Calculated properties

HSE run on YInO3 (P63cm), Cu substituting for In, 1 in 6 finished: calculated widest gap near the Fermi level = 2.139 eV, calculated gap between filled and empty levels = 2.139 eV; vs lab value: undoped YInO3 (P63cm): band gap 3.8 eV (powder, diffuse reflectance edge)
BEEF-vdW run on Mn8N (Fm-3m, No. 225), (111) facet, 16.5 Å thick layer (remark: doubtful) finished: magnetic moment = 0.23 μB per atom
HSE run on VAu7Cu8 (I4/mmm, No. 139), middle one of the dopant pairs finished: density of states within about 0.4 eV of the Fermi level = 0.251 states/eV per atom, spin polarisation near the Fermi level = -0.88 %, largest spin moment on one atom = 2.567 μB
GGA-PBEsol run on Cs2CaCd2O4 (C2/m, No. 12), F substituting for O (F_O) (6-fold site), 1 of 12 replaced finished: substitution energy = -1.06 eV
r2SCAN+D3(BJ)-ATM run on BaRhGe3 (I4mm, No. 107), (100) facet, 4.5 Å thick layer finished: surface energy = 0.95 J/m²
DD-RSH-CAM run on stannite Cu2ZnGeS4 (I-42m, No. 121), Se substituting for Zn (Se_Zn), 1 of 4 replaced finished: calculated widest gap near the Fermi level = 1.847 eV, calculated gap between filled and empty levels = 1.847 eV; vs lab value: undoped Cu2ZnGeS4 (stannite, I-42m): band gap 2.25 eV (300 K, direct)
GGA-PBEsol run on Sc6ReO12 (R-3, No. 148) finished: largest spin moment on one atom = 0.504 μB
r²SCAN run on FeCoNi2Pt4 (I4/mmm, No. 139) finished: density = 15.66 g/cm³, mean distance to the nearest neighbour = 2.644 Å, lattice constant a = 5.438 Å, lattice constant c = 7.260 Å, mean distance from Pt to its 12 nearest neighbours = 2.669 Å, mean distance from Ni to its 12 nearest neighbours = 2.669 Å